First-principles data

According to r2SCAN, Mo4Cr3WMn4Ga4 [P-43m] (remark: doubtful) has an atomic volume of 15 Å³ per atom.
At the r2SCAN level, Ga4NAs2P [R3m] shows an atomic volume of 19 Å³ per atom.
At the PET-OMAD-S (machine-learned potential) level, Sn₄Ag₅ [I4/mmm] shows an atomic volume of 20 Å³ per atom.
According to PBEsol, NiCs₂BrCl₅ [I4mm] ((001) plane strained biaxially by -1.2%) has an atomic volume of 29 Å³ per atom.
At the PBEsol level, AlCuAgPt [Pmmm] ((001) plane strained biaxially by +1.6%) shows an atomic volume of 14 Å³ per atom.
According to AM05, Ni2CuIn4 [R-3m] has an atomic volume of 19 Å³ per atom.
At the MACE-MPA-0 (machine-learned potential) level, Ti₄Cu₅Pt [P3m1] shows an atomic volume of 14 Å³ per atom.
According to PET-OMAD-S (machine-learned potential), ordered Sn₀.₈Ge₀.₂Te [I4] ((001) plane strained biaxially by +2%) has an atomic volume of 31 Å³ per atom.
According to PBEsol, Cs2KVBr6 [Fm-3m] has an atomic volume of 35 Å³ per atom.
At the r2SCAN+rVV10 level, NiTi₃Te₆ [R3̄] shows an atomic volume of 24 Å³ per atom.
In the lab, unstrained Al4SiC4 (P63mc) shows a volume of 11.20 Å³/atom (298 K, diffraction). According to HSE06, Al4SiC4 [P63mc] (-2% biaxial strain in the (0001) plane) has an atomic volume of 11 Å³ per atom.
At the r2SCAN level, BiAuPbSe₃ [P2₁/m] shows an atomic volume of 28 Å³ per atom.